DFT results

## NaLiS2 in P3m1
PBEsol+D3(BJ) results
remark: doubtful
hole mass (harmonic mean over directions): 0.825 m_e

## trigonal Mo3WSe3Te5 in P3m1, trigonal
vdW-DF-C09 results
hole mass (harmonic mean over directions): 1.005 m_e

## monoclinic HfCl4 in P2/c, monoclinic
DFT (r2SCAN) results
remark: doubtful
hole mass (harmonic mean over directions): 1.726 m_e

## monoclinic WTiO5 in Pm, monoclinic, (001) in-plane biaxial strain of +2%
DFT-PBEsol results
hole mass (harmonic mean over directions): 2.001 m_e
energy relative to the unstrained cell: 12.79 meV/atom
mean in-plane stress, positive in tension: 8.811 GPa

## orthorhombic Bi2Sn2Pb4O13 in Imm2, orthorhombic
DFT-PBEsol results
hole mass (harmonic mean over directions): 1.746 m_e

## cubic SnPtHf in F-43m, cubic, same cell size and shape as TiPtSn
DFT-PBE results
hole mass (harmonic mean over directions): 0.417 m_e

## cubic NbYBa2O6 in Fm-3m, cubic, (111) in-plane biaxial strain of +2%
DFT (LDA) results
remark: doubtful: the result may have an error that comes from the set-up or the analysis
hole mass (harmonic mean over directions): 1.441 m_e

## double perovskite ZrLa2MgO6, +1.5% [100] uniaxial strain
DFT-PBEsol results
remark: doubtful
hole mass (harmonic mean over directions): 1.652 m_e

## AlB3N4 in Imm2, at 6 GPa
r²SCAN+D3(BJ) results
remark: doubtful
hole mass (harmonic mean over directions): 1.143 m_e

## tetragonal SnMgO2 in P4mm, tetragonal, at 2 gigapascals
PBE+D3(BJ) results
hole mass (harmonic mean over directions): 0.844 m_e

## monoclinic Ti2ThO6 in C2/c, monoclinic
DFT-PBEsol results
hole mass (harmonic mean over directions): 2.323 m_e

## orthorhombic Zr2PbBaO6 in Pmm2, orthorhombic, (001) in-plane biaxial strain of +2%
LAK results
remark: doubtful
hole mass (harmonic mean over directions): 1.734 m_e

## Ge2Si3 in R3m, +1% biaxial strain in the (0001) plane
DFT (LDA) results
hole mass (harmonic mean over directions): 0.139 m_e

## Hf2GeO6 in P-3m1
DFT-PBEsol results
hole mass (harmonic mean over directions): 0.952 m_e

## rhombohedral Ga3In2P5 in R3m, rhombohedral
DFT-PBE results
hole mass (harmonic mean over directions): 0.186 m_e

## LaYAl2O6 in R32, +2.4% uniaxial strain along [11-20]
r²SCAN+D3(BJ) results
remark: doubtful: the cells may differ in a second way, such as a distortion that only some of them made, so their differences needn't come from the stated change
hole mass (harmonic mean over directions): 1.084 m_e
energy relative to the unstrained cell: 5.614 meV/atom

## tetragonal Cr2Ag6O8BrCl in P4mm, tetragonal
revTPSS results
remark: doubtful
hole mass (harmonic mean over directions): 1.001 m_e

## tetragonal Al3PAs2 in I-4m2, tetragonal, same cell size and shape as Ga3PAs2
DFT-PBE results
hole mass (harmonic mean over directions): 0.265 m_e
shear modulus (Hill average): 42.09 GPa
Young's modulus (Hill average): 105.3 GPa
elastic constant C11: 134.9 GPa
elastic constant C12: 26.29 GPa

## Si2As2O in Cmc21
DFT-PBEsol results
hole mass (harmonic mean over directions): 0.618 m_e

## cubic CsPbBr3 in Pm-3m, +2.4% uniaxial strain along [110], other dimensions held
rSCAN results
hole mass (harmonic mean over directions): 0.209 m_e
experiment: unstrained CsPbBr3 (Pnma): hole mass = 0.24 m_e (single crystal, angle-resolved photoelectron spectroscopy)

## monoclinic Al2InN3 in Cm, monoclinic, (100) in-plane biaxial strain of +1.6%
DFT-PBE results
remark: doubtful
hole mass (harmonic mean over directions): 1.157 m_e

## orthorhombic Li2HOCl in Pnma, orthorhombic
DFT-PBEsol results
remark: doubtful
hole mass (harmonic mean over directions): 3.983 m_e

## rhombohedral Sr2NF in R-3m, rhombohedral
DFT-PBE results
remark: doubtful
hole mass (harmonic mean over directions): 2.791 m_e

## tetragonal AlGa3Sc4N8 in P-4, tetragonal
DFT-PBE results
hole mass (harmonic mean over directions): 3.917 m_e

## monoclinic AlBiS3 in P21/m, monoclinic
DFT-PBEsol results
hole mass (harmonic mean over directions): 0.500 m_e

## BaPbSn2O6 in Amm2
PBE+D3(BJ) results
hole mass (harmonic mean over directions): 1.430 m_e

## tetragonal Al3Ga2As5 in I-4m2, tetragonal, (001) in-plane biaxial strain of -0.8%
revPBE+D3(BJ) results
hole mass (harmonic mean over directions): 0.198 m_e
energy relative to the unstrained cell: 1.038 meV/atom
mean in-plane stress, positive in tension: -0.940 GPa

## orthorhombic Ge3Si3N8 in Imm2, orthorhombic, (001) in-plane biaxial strain of +1%
DFT-PBE results
hole mass (harmonic mean over directions): 0.759 m_e
energy relative to the unstrained cell: 2.479 meV/atom
mean in-plane stress, positive in tension: 4.383 GPa

## Hf2SnO6 in P-3m1
DFT-PBEsol results
hole mass (harmonic mean over directions): 0.978 m_e

## monoclinic HgCd2BeSe4 in Pm, monoclinic
DFT-PBE results
hole mass (harmonic mean over directions): 0.157 m_e
shear modulus (Hill average): 18.82 GPa
Young's modulus (Hill average): 50.00 GPa

## trigonal Al2GaP3 in P3m1, trigonal
DFT (LDA) results
hole mass (harmonic mean over directions): 0.280 m_e

## rhombohedral InSc2Y2N5 in R3m, rhombohedral
DFT-PBEsol results
hole mass (harmonic mean over directions): 0.414 m_e